{"compound": "Ag3Ba2Br2O4", "space_group": "I4/mmm, tetragonal", "method": "rev-vdW-DF2", "density [g/cm³]": 5.58, "energy above competing phases [meV/atom]": 86, "states at Fermi level [per eV per atom]": 0.23}
{"compound": "MnO6Sr2U", "space_group": "R-3, rhombohedral", "method": "r²SCAN+U", "largest atomic moment [μB]": 4.17, "magnetisation [T]": 0.41, "lead of parallel spins over the best other order [meV per magnetic atom]": 1}
{"compound": "Ba3Lu4O9", "space_group": "C2/m, monoclinic", "method": "HSE", "theoretical band gap [eV]": 4.25, "expt.": "Ba3Lu4O9 (R3): band gap 5.64 eV (powder, diffuse reflectance)"}
{"compound": "Nb3O6Sr", "space_group": "P6322, hexagonal", "method": "r²SCAN", "formation energy [eV/atom]": -2.85}
{"compound": "F3H2P", "space_group": "R3, rhombohedral", "method": "r²SCAN+D4", "density [g/cm³]": 1.87}
{"compound": "Mg(ClO2)2·6H2O", "space_group": "P42/nmc, tetragonal", "method": "r²SCAN+rVV10", "formation energy [eV/atom]": -0.99}
{"compound": "CO3Sr", "space_group": "P41212, tetragonal", "method": "HSE", "theoretical least direct gap [eV]": 7.09}
{"compound": "Br6CsNiW", "space_group": "F-43m, cubic", "method": "HSE", "theoretical band gap [eV]": 0.57}
{"compound": "O4ScU", "space_group": "Ibam, orthorhombic", "method": "HSE", "theoretical least direct gap [eV]": 3.11}
{"compound": "Ca4MnS5", "space_group": "P4/nmm", "method": "r²SCAN", "volume [Å³/atom]": 23.0}
{"compound": "CoGa4Th", "space_group": "Cmcm, orthorhombic", "method": "r²SCAN", "volume [Å³/atom]": 17.6}
{"compound": "NiBeAl", "space_group": "Pnma", "method": "r²SCAN", "volume [Å³/atom]": 10.8}
{"compound": "CuPt-ordered InAlP2", "space_group": "R3m", "method": "r²SCAN+rVV10", "formation energy [eV/atom]": -0.51}
{"compound": "CdPbS2", "space_group": "R-3m, rhombohedral", "method": "HSE06 with spin-orbit coupling", "theoretical band gap [eV]": 1.35}
{"compound": "Cl5I2MoZr", "space_group": "P2/c, monoclinic", "method": "r²SCAN+U", "volume [Å³/atom]": 37.2}
{"compound": "full-Heusler PbPd2Sc", "method": "r²SCAN", "formation energy [eV/atom]": -0.69}
{"compound": "CsCl-type MgSc", "system": "no spin", "method": "r²SCAN", "formation energy [eV/atom]": -0.04}
{"compound": "C11I2La8N22", "space_group": "C2/m, monoclinic", "method": "r²SCAN+rVV10", "bulk modulus [GPa]": 84}
{"compound": "BCo6Mn6P5", "space_group": "Pm, monoclinic", "method": "r²SCAN", "net magnetic moment [μB/atom]": 1.14}
{"compound": "HfCoNiH6", "space_group": "P-6m2", "method": "the learned potential PET-OMATPES, at its own relaxed structure and not DFT's", "volume in a learned potential, at its own relaxed structure [Å³ per atom]": 6.53, "formation energy in a learned potential, at its own relaxed structures [eV per atom]": -0.121, "energy above rivals in a learned potential, at its own relaxed structures [meV per atom]": 120}
{"compound": "BeN4V2", "space_group": "I-42d, tetragonal", "method": "r²SCAN", "volume [Å³/atom]": 10.4}
{"compound": "PtSiY", "space_group": "Pnma, orthorhombic", "method": "r²SCAN", "volume [Å³/atom]": 18.6}
{"compound": "TaMn4As4F", "space_group": "I-4", "method": "r²SCAN+rVV10", "density [g/cm³]": 5.50, "energy above competing phases [meV/atom]": 368, "cohesive energy [eV/atom]": 4.02}
{"compound": "hexagonal antiperovskite AuCs3O", "method": "GGA-PBE", "theoretical band gap [eV]": 1.49}